Calculated properties

Q: What does MACE-MPA-0 (machine-learned potential) give for Ni5Al4Ge (P4/mmm, tetragonal)?
A: The energy of formation is -0.54 eV per atom.

Q: What does DFT (LDA) give for Cd5SSe4 (I4/m)?
A: The density of states within about 0.2 eV of the Fermi level is 0.307 states/eV per atom.

Q: What does DFT-r2SCAN give for MgRhCuZn (Pmmm, orthorhombic)?
A: The lattice constant a is 3.530 Å, the lattice constant b is 3.934 Å, the lattice constant c is 3.948 Å, the density is 7.758 g/cm³ and the mean distance to the nearest neighbour is 2.643 Å.

Task: estimate the DFT-r2SCAN result for Ir3AgCu2 (P3m1, trigonal).
Answer: lattice constant a 2.704 Å, lattice constant c 13.24 Å, density 16.07 g/cm³, mean distance to the nearest neighbour 2.609 Å, shortest distance from Cu to its first shell of neighbours 2.506 Å and longest distance from Cu to its first shell of neighbours 2.704 Å

Q: What does GLLB-SC give for PbZn3SSe3 (Pmm2, orthorhombic) (uniaxial strain ∥ [010]: +1%) (remark: doubtful)?
A: The hole mass (harmonic mean over directions) is 0.759 m_e.

Q: What does DFT-PBEsol give for CrCu3 (Pmmn, orthorhombic) (-2% isotropic strain within the (001) plane)?
A: The volume is 11.9 Å³ per atom.

Task: estimate the rVV10 result for C8H2Cl4O4 (C2/m, monoclinic).
Answer: volume 14.0 Å³ per atom

Task: estimate the DFT-r2SCAN result for hexagonal WSi2 (P6_222, hexagonal) (uniaxial strain ∥ [1-100]: +1.6%).
Answer: volume 13.5 Å³ per atom
Experimentally, unstrained WSi2 (I4/mmm) has a volume of 13.48 Å³/atom (diffraction).

Q: What does WC give for Cu2NbVO6 (R3, rhombohedral) (uniaxial strain ∥ [0001]: -3%) (remark: doubtful)?
A: The hole mass (harmonic mean over directions) is 2.678 m_e.

Q: What does DFT-PBEsol give for HfCd (P4/nmm, tetragonal)?
A: The elastic Debye temperature is 225.2 K.

Task: estimate the rVV10 result for V5MnFe4 (P4/mmm, tetragonal).
Answer: Poisson's ratio (Hill average) 0.342, longitudinal speed of sound in a polycrystal 6.561 km/s, transverse speed of sound in a polycrystal 3.212 km/s and elastic Debye temperature 468.6 K

Task: estimate the DFT-r2SCAN result for ordered Mg1.5Cd0.5Hf2Ni3 (Pm, monoclinic).
Answer: volume 16.4 Å³ per atom

Q: What does SOGGA11-X give for TiPdPb (F-43m, cubic)?
A: The theoretical band gap is 1.79 eV.

Task: estimate the DFT-PBEsol result for FeCo2Ir2ZnGa2 (P4mm, tetragonal).
Answer: net moment 0.60 μB per atom

Q: What does DFT-HSE06 give for IrAl8 (I4/mmm, tetragonal) (-2.25% biaxial strain parallel to (110), zero out-of-plane strain)?
A: The density of states within about 0.2 eV of the Fermi level is 0.363 states/eV per atom, the energy relative to the unstrained cell is 13.81 meV/atom and the mean in-plane stress, positive in tension is -6.898 GPa.

Task: estimate the DFT-r2SCAN result for ordered Cd0.2Zn0.8S0.4Se0.6 (Imm2, orthorhombic) (-2% isotropic strain within the (100) plane).
Answer: hole mass (harmonic mean over directions) 0.331 m_e, energy relative to the unstrained cell 6.956 meV/atom and mean in-plane stress, positive in tension -2.489 GPa

Task: estimate the vdW-DF-C09 result for La2Ni2Au (Cmmm, orthorhombic) (-2.4% isotropic strain within the (001) plane).
Answer: density of states within about 0.2 eV of the Fermi level 0.799 states/eV per atom

Q: What does DFT-r2SCAN give for Hf2TaGe6 (C222, orthorhombic)?
A: The volume is 17.0 Å³ per atom.

Q: What does revTPSS give for La4O3 (I4/mmm) (remark: doubtful: it includes the strain energy of another functional's geometry)?
A: The energy of formation is -2.46 eV per atom.

Task: estimate the HSE06+D3 result for SiH2Br2 (C2/c, monoclinic).
Answer: volume 24.9 Å³ per atom

Task: estimate the DFT-r2SCAN result for Hf4IrNi3 (R-3m) (on the lattice of Ti4IrNi3).
Answer: mean distance to the nearest neighbour 2.559 Å and mean distance from the Hf site to its first shell of neighbours 2.711 Å

Task: estimate the DFT-PBEsol result for Y3Ni4As4 (Immm, orthorhombic).
Answer: theoretical band gap 0.00 eV

Task: estimate the rev-vdW-DF2 result for SO2Cl2 (Fdd2, orthorhombic) (at 2 GPa) (remark: doubtful: it relaxed to a cell whose proportions differ from the given one's by over 8%).
Answer: theoretical band gap 3.60 eV

Task: estimate the DFT (LDA) result for HgPb2SnS4 (C2/m).
Answer: volume 23.0 Å³ per atom

Q: What does r2SCAN+D4 give for ordered In0.4Ga0.6P (Imm2, orthorhombic) (-1.6% isotropic strain within the (100) plane)?
A: The hole mass (harmonic mean over directions) is 0.241 m_e, the energy relative to the unstrained cell is 6.239 meV/atom and the mean in-plane stress, positive in tension is -2.867 GPa.

Q: What does MS-B86bl give for zinc blende ZnTe?
A: The volume is 29.0 Å³ per atom.
Experiment gives it a volume of 28.22 Å³/atom (diffraction).

Task: estimate the DFT-PBEsol result for Na2MgH4 (I4/mmm, tetragonal).
Answer: volume 12.3 Å³ per atom

Q: What does DFT-r2SCAN give for ordered SrPbSi0.5Ge0.5 (Imma, orthorhombic) (at the lattice parameters of Sr2Ca2SiGe)?
A: The density of states within about 0.4 eV of the Fermi level is 0.552 states/eV per atom.

Q: What does SevenNet-0 (machine-learned potential) give for Na2O (R-3m, rhombohedral)?
A: The elastic constant C44 is 3.03 GPa and the Poisson's ratio (Hill average) is 0.277.

Q: What does DFT-r2SCAN give for CaPb2Te3 (C2/c)?
A: The volume is 34.3 Å³ per atom.

Task: estimate the optPBE-vdW result for MnCu3Zn4 (P4/mmm, tetragonal).
Answer: net moment 0.32 μB per atom

Task: estimate the DFT-HSE06 result for MnMoO4 (C2/c) (on the lattice of CuMoO4).
Answer: net moment 0.83 μB per atom